Simulation summary

At the PET-MAD-S 1.6 (machine-learned potential) level, a neutral Nb vacancy (next to 2 Nb, 8 Si and 2 Ti) in Nb3Ti5Si8 (Cmmm) (32-atom cell, from the pure elements) shows an E_f of 1.25 eV.
According to HSE06@PBE, the M'-YTaO₄(010) surface (P2/c) (film thickness 10.8 Å) has a theoretical energy band gap of 6.07 eV. Measurements on YTaO4 (P2/c) find an optical gap of 5.1 eV (at an unstated temperature, from absorption and luminescence, on a powder).